Computed values

We ran SCAN+rVV10 on Be3Mg3SeTe5 [P3m1] and found that its mean atomic volume is 26.5 Å^3/atom.

When trigonal Ag2 As4 Mg2 Sr3 [No. 164] is calculated with PBEsol, the elastic stiffness constant C44 is 35.07 GPa, the Poisson's ratio (Hill) is 0.228, the polycrystalline P-wave velocity is 4.466 km s⁻¹, the polycrystalline transverse sound velocity is 2.652 km s⁻¹ and the θ_D from the mean sound velocity is 301.3 K.

When orthorhombic C₄H₆O₂ [No. 43] (at 2 GPa) is calculated with HSE06+D3, the m_e* is 1.53 m_e.

When orthorhombic Be1 Mg3 Se1 Te3 [No. 38] is calculated with WC, the m_e* is 0.23 m_e.

We ran HSE06 on monoclinic Co1 Pt3 Si8 Ti2 W2 [No. 12] (at 16 GPa) and found that its electronic DOS in a window of about ±0.4 eV centered on the Fermi energy is 0.331 states/eV per atom.

We ran r2SCAN on Ta4W3Ru [Fmmm] and found that its electronic DOS in a window of about ±0.4 eV centered on the Fermi energy is 0.462 states/eV per atom and its energy per atom referenced to the Pmmm atomic arrangement is 0.536 meV atom⁻¹.

When orthorhombic Ba1 O5 Ti2 [No. 62] is calculated with MACE-MPA-0 (machine-learned potential), the mean atomic volume is 14.3 Å^3/atom. As measured, Ba1 O5 Ti2 (C2) has a volume of 12.70 Å³/atom (293 K, diffraction).

We ran PET-OMat-S (machine-learned potential) on YWO4 [I41/a] and found that its mean atomic volume is 12.7 Å^3/atom.

We ran PET-OMat-S (machine-learned potential) on monoclinic Ag2 Mg1 Se3 Si1 Te1 [No. 8] and found that its bulk modulus is 45 GPa.

We ran AM05 on orthorhombic Al2 Pd5 Zn1 [No. 65] and found that its electronic DOS in a window of about ±0.2 eV centered on the Fermi energy is 0.193 states/eV per atom.

When triclinic C₁₂H₁₂Cl₄AuN₂ [No. 2] is calculated with N12 (remark: doubtful: it includes the strain energy of another functional's geometry), the E_form is -0.18 eV per atom.

We ran r²SCAN+D4 on orthorhombic F3 P1 [No. 40] (-0.75% biaxial strain in the (100) plane) (remark: doubtful) and found that its hole effective mass m_h* harmonically averaged over directions is 5.029 m_e.

When triclinic C₉H₆FNO₃Se [No. 2] is calculated with HSE06+D3, the calculated density is 1.948 g/cm3, the mean NN distance is 1.246 angstrom, the lattice constant c is 11.59 angstrom and the avg. NN distance at the Se site (4 neighbors) is 1.701 angstrom.

When trigonal As1 In4 N1 P2 [No. 156] is calculated with PET-OMat-S (machine-learned potential), the E_form is -0.03 eV per atom.

When rhombohedral Cd1 Mg1 Pt3 Si1 [No. 160] is calculated with r²SCAN+D3(BJ), the electronic DOS in a window of about ±0.2 eV centered on the Fermi energy is 0.198 states/eV per atom.

We ran r²SCAN+D3(BJ) on orthorhombic In1 Sb1 Te3 [No. 36] and found that its lattice parameter a is 4.260 angstrom, its lattice parameter b is 21.13 angstrom, its lattice constant c is 7.238 angstrom, its calculated density is 6.315 g/cm3 and its mean NN distance is 2.941 angstrom.

When Zr5N4 [R-3m] is calculated with r2SCAN (remark: doubtful: two programs disagree under PBEsol), the lattice constant c is 39.88 angstrom.

When tetragonal Ga2 Y3 Zn1 [No. 139] (I4/mmm order with 56% unlike pairs) is calculated with PBEsol, the calculated band gap is 0.00 eV.

When rhombohedral Ba2 La1 O6 Ta1 [No. 148] is calculated with PBEsol, the mean atomic volume is 15.9 Å^3/atom.

We ran PBEsol on Pt3Ag5 [Cmmm] and found that its E_form is 0.04 eV per atom.

We ran r²SCAN50 on Bi2TeO6 [Cmce] (-3% biaxial strain in the (100) plane, other dimensions held) and found that its calculated min. direct gap is 6.114 eV.

We ran r2SCAN on monoclinic In5 N2 P2 Sb1 [No. 5] and found that its E_form is -0.11 eV per atom.

When triclinic C₆H₂₃N₃NiO₇S [No. 2] is calculated with rMGGAC, the largest local spin magnetic moment μ_spin is 1.716 Bohr magnetons.

When K2PdHg2Cl8 [C2/m] (+3% biaxial strain in the (100) plane) is calculated with PBEsol, the hole effective mass m_h* harmonically averaged over directions is 2.800 m_e, the strain energy per atom is 2.595 meV atom⁻¹ and the mean biaxial stress (tension positive) is 0.581 GPa.

We ran r2SCAN on In4NPAs2 [P3m1] and found that its electronic DOS in a window of about ±0.2 eV centered on the Fermi energy is 0.080 states/eV per atom.

When triclinic As1 Cl1 S1 [No. 2] is calculated with HSE06+D3(BJ), the calculated min. direct gap is 3.282 eV.

When monoclinic C₇H₄NiO₂S₇ [No. 15] (at 1 GPa) is calculated with r²SCAN+D3(BJ), the calculated band gap is 0.62 eV.

When tetragonal Ag1 Cd1 Cs1 Te2 [No. 119] is calculated with PBEsol, the calculated min. direct gap is 0.978 eV.

We ran PBEsol0 on monoclinic Cu1 O8 P2 Sr2 [No. 12] and found that its calculated band gap is 4.28 eV.

We ran SOGGA on Hf2CrSi2 [C2/m] and found that its magnetic moment is 0.15 μ_B/atom.

We ran PBEsol on orthorhombic Ga1 Pd1 Sc1 [No. 62] and found that its electronic DOS in a window of about ±0.4 eV centered on the Fermi energy is 0.542 states/eV per atom, its shear modulus (VRH average) is 37.39 GPa, its Young's modulus (Voigt–Reuss–Hill average) is 101.4 GPa, its Poisson's ratio (Hill) is 0.357, its polycrystalline P-wave velocity is 4.809 km s⁻¹ and its polycrystalline transverse sound velocity is 2.270 km s⁻¹.

When trigonal Cr2 S3 Se1 [No. 156] (+0.5% biaxial strain in the (0001) plane) is calculated with PET-OMat-S+D3(BJ) (machine-learned potential), the mean atomic volume is 16.1 Å^3/atom.